Computed values

GGA-PBE predicts that wolframite nickel tungstate (magnetic moments reversed on every other (100) plane) has a largest spin moment on one atom of 1.510 μB and an energy relative to the ferromagnetic start of -30.94 meV per Ni atom. As measured, NiWO4 (P2/c) has an ordered moment of 2.25 μB (single crystal, for Ni, single-crystal neutron diffraction).
r2SCAN meta-GGA predicts that CaEuAl8 (Cmmm) has a largest spin moment on one atom of 6.514 μB.
HSE06 hybrid DFT predicts that Y2MnFeO6 (No. 187) (remark: not the ground state) has a largest spin moment on one atom of 3.872 μB.
r2SCAN meta-GGA predicts that TlNiHf2F11 (No. 2) has a largest spin moment on one atom of 1.800 μB.
r2SCAN meta-GGA predicts that WCrO6 (No. 123) (remark: doubtful) has a largest spin moment on one atom of 0.525 μB.
DFT-LDA predicts that Pb2TiRuO6 (No. 123) (remark: doubtful) has a largest spin moment on one atom of 0.000 μB.
GGA-PBE predicts that La2Ni2Cu4P5 (I4/mmm) has a largest spin moment on one atom of 0.000 μB.
GGA-PBEsol predicts that h-yttrium orthoferrite (No. 194) (magnetic moments reversed on every other (0001) plane) has a largest spin moment on one atom of 3.323 μB and an energy relative to the ferromagnetic start of -2.62 meV per Fe atom.
PBE+U predicts that EuY2Ni (No. 62) has a largest spin moment on one atom of 6.770 μB.
PBE+U predicts that RbPtCrF7 (No. 63) has a largest spin moment on one atom of 3.000 μB.
HSE06 hybrid DFT predicts that a sheet of HfTiMoS6 has a largest spin moment on one atom of 1.802 μB.
DFT-LDA gives pyrophanite (manganese titanate) (remark: not the ground state) a largest spin moment on one atom of 3.922 μB. Experimentally, it has an ordered moment of 4.529 μB (for Mn, 5 K, neutron powder diffraction).
DFT-LDA predicts that MgMnSe2 (No. 115) has a largest spin moment on one atom of 4.448 μB.
HSE06 hybrid DFT predicts that gadolinium scandate (GdScO3) (No. 156) has a largest spin moment on one atom of 6.836 μB.
GGA-PBE gives AgCrSeTe (No. 160) (-1.5% biaxial strain parallel to (0001)) a largest spin moment on one atom of 2.746 μB.
r2SCAN meta-GGA predicts that LaFeSe3 (R3m) has a largest spin moment on one atom of 3.356 μB.